La2FeVO6 in P4/mmm by PBE (remark: doubtful: it includes the strain energy of another functional's geometry) => E<sub>f</sub> -2.71 eV/atom
Sc<sub>2</sub>Ga<sub>2</sub>Al<sub>3</sub>N<sub>7</sub> in Cm, monoclinic by revPBE => calculated smallest direct gap 2.516 eV
Na<sub>2</sub>LiCrF<sub>7</sub> in Ima2, orthorhombic by r2SCAN => net magnetic moment μ 0.18 μB/atom
ScPS4 in I-4 by AM05 => atomic volume 23.8 A^3/atom
GdCu<sub>5</sub>In in Pnma, orthorhombic by PBE+U => unit-cell edge length a 8.353 angstrom, unit-cell parameter b 5.084 angstrom, c lattice constant 10.56 angstrom
SnWS<sub>4</sub> in Imma, orthorhombic by PBE => density ρ 5.008 g/cm3, ⟨d<sub>NN</sub>⟩ 2.447 angstrom, unit-cell edge length a 6.776 angstrom, unit-cell parameter b 7.777 angstrom, c lattice constant 10.84 angstrom, mean bond length between the W site and its 6 nearest neighbours 2.421 angstrom
CdZnSn<sub>4</sub>O<sub>10</sub> in Amm2, orthorhombic, -1% biaxial strain in the (010) plane by r2SCAN => maximum distance from Cd to its first-shell neighbors 2.438 angstrom, ε<sub>zz</sub> (z normal to the (010) plane) 0.997 %
Ag<sub>2</sub>Te in Cmce, orthorhombic by PBEsol => E<sub>f</sub> 0.02 eV/atom [experiment: Ag2Te (P21/c): formation enthalpy = -37.3 kJ/mol]
ZrTa2N3 in P-3m1 by PET-OMAD-S (machine-learned potential) (remark: without LO-TO splitting) => top zone-centre optical mode 593 cm-1
Al2PAs in R3m by PET-OMat-S+D3(BJ) (machine-learned potential) => min. optical phonon freq. at Γ (imag. as negative) 80.85 cm-1
Ta<sub>6</sub>CN<sub>2</sub> in P312, trigonal by r2SCAN => atomic volume 13.5 A^3/atom
WMoO<sub>6</sub> in Fm-3m, cubic by PW91 => atomic volume 14.1 A^3/atom
marcasite FeS<sub>2</sub> in Pnnm, orthorhombic, +2% biaxial strain in the (001) plane by PBEsol => calculated smallest direct gap 0.902 eV
SeO<sub>2</sub> in Pmc2<sub>1</sub>, orthorhombic by HSE06@PBE => calculated band gap E<sub>g</sub> 4.96 eV
Sc<sub>2</sub>In in P6<sub>3</sub>/mmc, hexagonal by PBEsol => atomic volume 22.2 A^3/atom
GaAlN<sub>2</sub> in P3m1, trigonal, -1.5% biaxial strain in the (0001) plane by r2SCAN => calculated smallest direct gap 3.081 eV